rock-salt SrS (space group Fm-3m) (on the r2SCAN+rVV10 structure) was studied in DD-RSH-CAM with spin-orbit coupling, where its calculated direct gap Eg^dir equals 4.76 eV. As measured, it has a smallest direct gap of 4.83 eV (NaCl structure, 2 K, at X).
lanthanum oxytelluride (space group I4/mmm) (on the r2SCAN structure) was studied in G0W0@r2SCAN, plus r2SCAN's shift by spin-orbit coupling, where its calculated direct gap Eg^dir equals 3.66 eV.
Pb2NbO2(SeO3)2Cl (space group P21) was studied in B3LYP (remark: it relaxed far from the starting structure), where its calculated direct gap Eg^dir equals 4.17 eV.
Na2SO3 (space group P-3) was studied in HSE06+D3, where its calculated direct gap Eg^dir equals 6.82 eV.
Within r2SCAN+rVV10, corrected for spin-orbit coupling, KTaO3 (space group Pm-3m) is found to have a calculated direct gap Eg^dir of 3.06 eV. In the lab, it shows a smallest direct gap of 4.35 eV (single crystal, spectroscopic ellipsometry).
Ba2YInTe5 (space group Cmc21) was studied in r2SCAN+rVV10, corrected for spin-orbit coupling, where its calculated direct gap Eg^dir equals 0.82 eV. When it is measured, the band gap is 1.36 eV (powder, diffuse reflectance).
rhodium triantimonide (space group Im-3) (on the r2SCAN structure) was studied in HISS, where its calculated direct gap Eg^dir equals 0.34 eV.
celestine (strontium sulphate) (space group Pnma) was studied in revPBE+D3, where its calculated direct gap Eg^dir equals 6.28 eV.